Simulation summary

According to PBEsol, the (100) delta′-dititanium nitride surface (4.1 Å thick film) has a calculated VBM–CBM gap of 0.0 eV.
At the HSE06 level, Cl2P2TiZr [#6] shows a calculated VBM–CBM gap of 2.2 eV.
According to PBE, the (110) surface of HgMgS2 [P4/mmm] (10.7 Å film) has a calculated VBM–CBM gap of 0.0 eV.
At the WC level, AgIn [#187] shows a calculated VBM–CBM gap of 0.0 eV.
At the PBE+D3(BJ) level, an atomically thin sheet of MgO3Sn2 [#12] (2 monolayers) shows a calculated VBM–CBM gap of 1.4 eV.
According to LDA, the (001) C49 titanium disilicide surface (10.6 Å thick film) has a calculated VBM–CBM gap of 0.0 eV. As measured, bulk TiSi2 (C49, Cmcm) has a band gap of 0 eV (metallic, no gap).
At the HSE06@PBE level, stannic fluoride [#139] shows a calculated VBM–CBM gap of 5.5 eV.
At the LDA level, GaAlSbAs [I212121] shows a calculated VBM–CBM gap of 0.4 eV.
At the PBE level, ScInGa2O6 [Cm] shows a calculated VBM–CBM gap of 2.5 eV.
According to revPBE+D3(BJ), the (100) GeO4Si surface [#113] (6.5 Å thick film) has a calculated VBM–CBM gap of 3.2 eV.
At the optB88-vdW level, HfMo4Zr [#216] shows a calculated VBM–CBM gap of 0.0 eV.
At the GW (G0W0@PBE) level, MgO2Zn [#123] shows a calculated VBM–CBM gap of 3.2 eV. Measurements on Mg0.5Zn0.5O (alloy) find a band gap of 4.5 eV (film, metastable solid solution).
At the PBEsol+D3(BJ) level, the (110) tetragonal germanium disulphide surface [#122] (7.9 Å thick film) shows a calculated VBM–CBM gap of 1.9 eV. When bulk GeS2 (phase not stated) is measured, the band gap is 3.4 eV.
According to r2SCAN, Fe8Hf2MoW [#156] has a calculated VBM–CBM gap of 0.0 eV.
At the PBE level, the (110) 3C-carborundum surface [#216] (hydrogen-terminated film, 9.2 Å thick) shows a calculated VBM–CBM gap of 2.0 eV. In the lab, bulk SiC (3C, F-43m) shows a band gap of 2.39 eV.
At the r2SCAN+D4 level, Ga2TeSe [P-6m2] shows a calculated VBM–CBM gap of 0.7 eV. Experimentally, GaTe0.5Se0.5 (alloy, monoclinic, C2/m) has a band gap of 1.8 eV (nanostructure, photoluminescence).
At the LDA level, the (11-20) AuBiInNi2 surface [#156] (6.5 Å thick film) shows a calculated VBM–CBM gap of 0.0 eV.
At the PBE level, the (10-11) surface of hcp Fe [P63/mmc] (7.5 Å film) (remark: doubtful) shows a calculated VBM–CBM gap of 0.0 eV. In experiments on bulk Fe (Im-3m), the band gap is 0 eV (a metal, no gap).
According to PBE+D3(BJ), an atomically thin sheet of Se3Sn2Te3Zn2 [#8] (2 monolayers) has a calculated VBM–CBM gap of 0.0 eV.
According to PBE+D3, Cu2CdSnS4 [Fmm2] has a calculated VBM–CBM gap of 0.2 eV. Measurements on Cu2CdSnS4 (I-42m) find an optical gap of 1.37 eV.
At the r2SCAN level, the (11-20) As2GaIn2P surface [#156] (6.3 Å thick film) shows a calculated VBM–CBM gap of 0.8 eV.
At the r2SCAN+D3(BJ) level, an atomically thin sheet of Br4Nb2S3Se [#8] (thickness 1 layer) shows a calculated VBM–CBM gap of 1.7 eV.
At the PBE level, a (110) slab of calcium metal (~10 Å thick, outermost Ca replaced by Sr) shows a calculated VBM–CBM gap of 0.0 eV.
According to LDA, AlIn2N6Sc3 [#25] has a calculated VBM–CBM gap of 1.0 eV.